First-principles data

| crystal | symmetry | system | theory | result | experimental value |
|---|---|---|---|---|---|
| MnNb3Se6 | P6322 | - | DFT (r2SCAN) | D_calc 6.37 g/cc; energy relative to competing phases -10 meV per atom; E_coh 4.82 eV per atom; density of states at the Fermi level 0.36 per eV per atom | - |
| tin dioxide | I4/m | - | the Bethe-Salpeter equation (on r2SCAN's bands) | Eb^BSE (lowest singlet exciton) 0.416 eV; energy spacing from the lowest singlet exciton (S1) to the first nondark one 373 meV | SnO2 (P42/mnm): exciton binding = 0.03 eV (from the exciton spectra) |
| Mg4NiO5 | R-3m | temperature: 300 | Boltzmann equation in r2SCAN+U | mean relative phonon linewidth at 300 K (BTE, r2SCAN+U) 1.07 %; wave-like tunneling fraction of the lattice thermal conductivity at 300 K from the Boltzmann transport equation with r2SCAN+U 7.36 % | - |
| MgAl2Se4 | R-3m | - | HSEsol | formation energy from the elements -1.1 eV per atom | - |
| Ga2BiSb2 | Cmc21 | - | r2SCAN with spin-orbit coupling | k-space separation of the Weyl nodes closest to the Fermi level (r2SCAN) 0.00 Å⁻¹ | - |
| AlGeF5 | P212121 | - | DFT (r2SCAN) | modulus of rigidity 23 GPa; modulus of elasticity 54 GPa | - |
| Ru3V2O10 | P42/mnm | - | DFT (r2SCAN) | largest atomic magnetic moment 0.85 μ_B; saturation magnetisation μ_0M_s 0.00 T; spin polarization ratio at the Fermi energy (absolute value) 78 % | - |
| CsDySb2Te5 | Pnma | - | r2SCAN+rVV10 | formation energy from the elements -0.8 eV per atom | - |
| YRhSi2 | Cmcm | - | r2SCAN+rVV10 | D_calc 5.87 g/cc; energy relative to competing phases 32 meV per atom; E_coh 5.94 eV per atom; density of states at the Fermi level 0.41 per eV per atom | - |
| silicon carbide | Pnnm | start: r²SCAN, carriers: holes | G0W0@r2SCAN | hole mass mh at the G_0W_0 level (min. over directions) 0.66 m₀; maximum directional hole effective mass (G₀W₀) 1.72 m₀; assured valence-band density of states effective mass in the G0W0 approximation 1.61 m₀; G0W0 Fermi surface complexity factor for holes 1.9; assured p-type complexity factor calculated with G0W0 1.9 | - |
| SrLaGaSnO6 | P21 | wavelength: 248, thickness: 2000, diameter: 50, bias: 3, gap: HSE06, bands: semilocal | HSE06, with r2SCAN's spin-orbit correction | calculated photodiode Eg 4.39 eV | - |
| IrTe3 | Pca21 | (110) surface | r2SCAN+rVV10 | work function Φ 4.8 eV | - |